Computed values

HfN4Ta2V [P4mm] by PBEsol -> lowest optical phonon frequency at Γ (imaginary shown as negative) 53.22 1/cm
GaTe2Y [Amm2] by HSE06 -> conduction-band effective mass 0.12 mₑ
ordered In0.125Ga0.375Al0.5P [R3m] by r2SCAN -> incompressibility 86 GPa
PbSe4Zn3 [P-43m] by TM (remark: doubtful: the gap is so narrow that the bands may be inverted) -> conduction-band effective mass 0.24 mₑ
ZrSe3 [P21/m], +1% uniaxial strain along [010] by r2SCAN+D3(BJ) -> lattice parameter a 5.419 Å, length of lattice vector b 3.797 Å, lattice parameter c 9.451 Å, theoretical density 5.653 g/cm³, mean nearest-neighbour distance 2.541 Å, minimum first-shell distance around Se 2.344 Å [experimental value: ZrSe3 (monoclinic quasi-1D ZrSe3, P21/m): a = 5.415, b = 3.753 Å (300 K, powder XRD, on the paper's own axes)]
rhombohedral BaBiO3 [R-3], +1.6% uniaxial strain along [0001], other dimensions held by r2SCAN -> lowest optical phonon frequency at Γ (imaginary shown as negative) -39.47 1/cm
Cd4Mg2S3Se3 [Cm] by MACE-MPA-0 (machine-learned potential) -> lowest optical phonon frequency at Γ (imaginary shown as negative) 41.60 1/cm
ordered GaTa0.5Nb0.5O4 [P2] by r2SCAN -> theoretical density 7.065 g/cm³, mean nearest-neighbour distance 1.921 Å, lattice parameter a 4.603 Å, length of lattice vector b 5.575 Å, lattice parameter c 4.959 Å, cell angle beta (conventional cell) 90.70 deg
strontium hafnium oxide (SrHfO3) [C2/m] by PBEsol -> lowest optical phonon frequency at Γ (imaginary shown as negative) 91.65 1/cm, direction-averaged lattice contribution to the thermal conductivity at room temperature 6.547 W m-1 K-1, orientation-averaged phonon thermal conductivity at room temperature for isotopically pure material 6.561 W m-1 K-1 [experimental value: SrHfO3 (orthorhombic perovskite, Pnma): thermal conductivity 4.54 W/(m K) (ceramic, 298 K, 91% dense, laser flash)]
Cd2Te3Zn [P3m1] by r2SCAN -> theoretical density 5.649 g/cm³, mean nearest-neighbour distance 2.743 Å, lattice parameter a 4.525 Å, lattice parameter c 11.16 Å, mean Te-site bond distance (CN = 4) 2.779 Å
Ag3Cu5 [Amm2] by EAM (force field) -> V/N 14.3 Å3/atom
Si2TaTi [Amm2] by HSE06 -> E_f -0.67 eV per atom
ScAg2Zn3 [P6/mmm] by vdW-DF-C09 -> average DOS within approximately ±0.2 eV of the Fermi level 0.463 states/eV per atom
2H-MoTe2 [P63/mmc], -1% uniaxial strain along [1-100] by r2SCAN+rVV10 -> strain energy per atom 0.980 meV per atom, applied uniaxial stress (σ > 0 for tension) -1.223 GPa
niobium indium carbide (Nb2InC) [R3m] by PBEsol -> V/N 15.4 Å3/atom
SnGe6Si [I-4], +3% biaxial strain in the (001) plane by GFN1-xTB (tight binding) -> lowest optical phonon frequency at Γ (imaginary shown as negative) 61.74 1/cm